Simulation summary

When Se substituting for S (site 8 of 8) in HfZr2TiS8 (space group P1) (1 in 16) is calculated with DD-r2SCANH, the calculated largest spacing between adjacent energy levels near the Fermi level is 1.282 eV and the calculated energy separation between the highest filled and lowest empty states is 1.282 eV. When a chlorine-on-fluorine substitution in SrCaNF (space group R3m) (site fraction 1/13) is calculated with HISS, the calculated largest spacing between adjacent energy levels near the Fermi level is 3.330 eV and the calculated energy separation between the highest filled and lowest empty states is 3.330 eV. When an indium-on-lead substitution in Rb₂CdPb intermetallic (space group Cmcm) (site fraction 1/8) is calculated with TASK, the calculated largest spacing between adjacent energy levels near the Fermi level is 0.712 eV and the calculated energy separation between the highest filled and lowest empty states is 0.712 eV. We ran HSE06 on a neutral vacant hafnium site (next to 4 S and 2 Se) in a sheet of ordered HfS₁.₆Se₀.₄ (cell size N_atoms = 30) (remark: doubtful: the moment doesn't fit the electron count, so bands are partly filled on this k-mesh) and found that its calculated largest spacing between adjacent energy levels near the Fermi level is 0.983 eV, its calculated energy separation between the highest filled and lowest empty states is 0.000 eV, its total spin magnetic moment of the cell is 1 μB and its maximum site-projected spin moment is 0.386 μB. We ran HSE06 on a neutral vacant cadmium site (site 2 of 2) in Cd₂ZnS₃ (cadmium zinc sulfide) (space group Pmn2₁) (cell size N_atoms = 24) (remark: doubtful: the moment doesn't fit the electron count, so bands are partly filled on this k-mesh) and found that its calculated largest spacing between adjacent energy levels near the Fermi level is 1.562 eV, its calculated energy separation between the highest filled and lowest empty states is 0.000 eV, its total spin magnetic moment of the cell is 1 μB and its maximum site-projected spin moment is 0.257 μB. We ran PBEsol on a neutral Sr interstitial in SrMg5P4 (space group P-3m1) (40-atom cell) and found that its calculated largest spacing between adjacent energy levels near the Fermi level is 0.930 eV and its calculated energy separation between the highest filled and lowest empty states is 0.000 eV. When ZnInNO (space group Pca2₁) is calculated with DD-RSH-CAM, the calculated largest spacing between adjacent energy levels near the Fermi level is 1.632 eV and the calculated energy separation between the highest filled and lowest empty states is 1.632 eV. When La₂CuSbS₅ (space group Ima2) is calculated with r2SCAN+SOC, the calculated largest spacing between adjacent energy levels near the Fermi level is 1.755 eV and the calculated energy separation between the highest filled and lowest empty states is 1.755 eV. When it is measured, the band gap is 2.06 eV. When a neutral Ti-on-Hf antisite in Hf2TiGeO8 (space group P2/m) (24-atom cell) is calculated with v2-sregTM, the calculated largest spacing between adjacent energy levels near the Fermi level is 2.261 eV and the calculated energy separation between the highest filled and lowest empty states is 2.261 eV. We ran HISS on a tellurium-on-bromine substitution in Ba₂CN₂Br₂ (space group C2/m) (site fraction 1/8) and found that its calculated largest spacing between adjacent energy levels near the Fermi level is 3.020 eV, its calculated energy separation between the highest filled and lowest empty states is 1.736 eV, its total spin magnetic moment of the cell is 1 μB and its maximum site-projected spin moment is 0.679 μB. We ran DD-r2SCANH on a tin-on-zinc substitution in zincite (ZnO) (site fraction 1/18) and found that its calculated largest spacing between adjacent energy levels near the Fermi level is 2.244 eV and its calculated energy separation between the highest filled and lowest empty states is 2.244 eV. As measured, undoped ZnO (wurtzite, P63mc) has a band gap of 3.37 eV (bulk). We ran LDA on Mg₂TaN₃ (magnesium tantalum nitride) (space group C2/m) and found that its calculated largest spacing between adjacent energy levels near the Fermi level is 1.108 eV and its calculated energy separation between the highest filled and lowest empty states is 1.108 eV. When Mg₂AgGaS₄ (magnesium silver gallium sulfide) (space group I4̄2m) is calculated with PBEsol, the calculated largest spacing between adjacent energy levels near the Fermi level is 2.059 eV and the calculated energy separation between the highest filled and lowest empty states is 2.059 eV. We ran PBEsol0 on a neutral Al-on-Ga antisite in In3Ga2Al2As7 (space group I-4m2) (28-atom cell) and found that its calculated largest spacing between adjacent energy levels near the Fermi level is 1.777 eV and its calculated energy separation between the highest filled and lowest empty states is 1.777 eV. When a lead-on-aluminum substitution (site 2 of 2) in ordered Ga₀.₇₅Al₀.₂₅As (space group R3m) (site fraction 1/6) is calculated with HSE12s (remark: doubtful: differences from other cells or methods may come from unequal k-meshes, smearings or other settings), the calculated largest spacing between adjacent energy levels near the Fermi level is 0.797 eV, the total spin magnetic moment of the cell is 1 μB and the maximum site-projected spin moment is 0.104 μB. In experiments on Ga0.75Al0.25As (alloy, F-43m), the band gap is 1.81 eV (film, 300 K, direct, reflectivity). When SnGeBi₂Te₅ (space group R3m) is calculated with rVV10, the calculated largest spacing between adjacent energy levels near the Fermi level is 0.290 eV and the calculated energy separation between the highest filled and lowest empty states is 0.290 eV. We ran GW (G0W0 from HSE06) on SiC (space group P3m1) and found that its calculated largest spacing between adjacent energy levels near the Fermi level is 2.789 eV and its calculated energy separation between the highest filled and lowest empty states is 2.789 eV. As measured, SiC (6-layer polytype, P63mc) has a band gap of 3.02 eV (an indirect gap, less the exciton's binding energy, at 4.2 K, by photoluminescence). When the neutral hydrogen interstitial in ordered InSe₀.₅S₀.₅ (space group Imm2) (cell size N_atoms = 32) is calculated with r2SCAN+D3(BJ), the calculated largest spacing between adjacent energy levels near the Fermi level is 1.045 eV and the calculated energy separation between the highest filled and lowest empty states is 0.000 eV. We ran r2SCAN0 on Ba₁₂Ni₄SiO₁₅ (space group C2) and found that its calculated largest spacing between adjacent energy levels near the Fermi level is 2.461 eV, its calculated energy separation between the highest filled and lowest empty states is 2.461 eV and its maximum site-projected spin moment is 1.631 μB. We ran PBEsol on a magnesium-on-strontium substitution in SrSiO₃ (space group Pm3̄m) (site fraction 1/8) and found that its calculated largest spacing between adjacent energy levels near the Fermi level is 3.099 eV and its calculated energy separation between the highest filled and lowest empty states is 3.099 eV. When a neutral vacant aluminum site (site 2 of 3) in Ga₂Al₃BAs₆ (space group Pm) (cell size N_atoms = 24) is calculated with HSE06, the calculated largest spacing between adjacent energy levels near the Fermi level is 0.804 eV and the calculated energy separation between the highest filled and lowest empty states is 0.000 eV. When a neutral Cd vacancy (site 3 of 4) in Cd4ZnSe2Te3 (space group Imm2) (30-atom cell) is calculated with N12, the calculated largest spacing between adjacent energy levels near the Fermi level is 0.605 eV and the calculated energy separation between the highest filled and lowest empty states is 0.000 eV. We ran HISS on a strontium-on-indium substitution in rh-In₂O₃ (site fraction 1/16) and found that its calculated largest spacing between adjacent energy levels near the Fermi level is 3.114 eV, its calculated energy separation between the highest filled and lowest empty states is 0.000 eV, its total spin magnetic moment of the cell is 1 μB and its maximum site-projected spin moment is 0.186 μB. When undoped In2O3 (corundum type, R-3c) is measured, the band gap is 3.0 eV (approximate). When an indium-on-tin substitution in KSn₂I₅ (potassium tin iodide) (space group Fmmm) (site fraction 1/8) is calculated with HSE06 (remark: doubtful: the cells may differ in a second way, such as a distortion that only some of them made, so their differences needn't come from the stated change), the calculated largest spacing between adjacent energy levels near the Fermi level is 1.531 eV and the calculated energy separation between the highest filled and lowest empty states is 0.000 eV. When a sulfur-on-chlorine substitution in double perovskite Cs₂NaYCl₆ (site fraction 1/24) is calculated with HSE06+SOC, the calculated largest spacing between adjacent energy levels near the Fermi level is 3.475 eV, the calculated energy separation between the highest filled and lowest empty states is 1.864 eV, the total spin magnetic moment of the cell is 0.998 μB, the maximum site-projected spin moment is 0.511 μB and the magnitude of the largest atomic orbital magnetic moment is 0.016 μB. We ran PBE0 on InGa₆AsSb₆ (space group P1) and found that its calculated largest spacing between adjacent energy levels near the Fermi level is 0.494 eV and its calculated energy separation between the highest filled and lowest empty states is 0.494 eV. We ran r2SCAN+rVV10 on a lead-on-aluminum substitution in ScIn₂Al₂N₅ (scandium indium aluminum nitride) (space group Imm2) (site fraction 1/10) and found that its calculated largest spacing between adjacent energy levels near the Fermi level is 1.532 eV and its calculated energy separation between the highest filled and lowest empty states is 0.000 eV. We ran HSE06 on the neutral titanium interstitial in Ta₂O₅ (tantalum oxide) (space group Cmmm) (cell size N_atoms = 28) and found that its calculated largest spacing between adjacent energy levels near the Fermi level is 2.707 eV and its calculated energy separation between the highest filled and lowest empty states is 1.244 eV. Experiment gives undoped Ta2O5 (phase not stated) a band gap of 4.2 eV (300 K). When Tl₂ZrS₃ (thallium zirconium sulfide) (space group P2₁/m) is calculated with LDA, the calculated largest spacing between adjacent energy levels near the Fermi level is 0.652 eV and the calculated energy separation between the highest filled and lowest empty states is 0.652 eV. We ran HSEsol on the neutral fluorine interstitial in Cs₂MnSe₂ (cesium manganese selenide) (space group Ibam) (cell size N_atoms = 30) (remark: not the ground state) and found that its calculated largest spacing between adjacent energy levels near the Fermi level is 1.863 eV, its calculated energy separation between the highest filled and lowest empty states is 0.672 eV, its total spin magnetic moment of the cell is 29 μB and its maximum site-projected spin moment is 4.526 μB. When a sheet of GeAsSe is calculated with LDA, the calculated largest spacing between adjacent energy levels near the Fermi level is 0.488 eV and the calculated energy separation between the highest filled and lowest empty states is 0.488 eV. We ran BLYP on Fe substituting for Pt in CsHPtF6 (space group C2) (1 in 4) and found that its calculated largest spacing between adjacent energy levels near the Fermi level is 1.363 eV and its calculated energy separation between the highest filled and lowest empty states is 0.333 eV.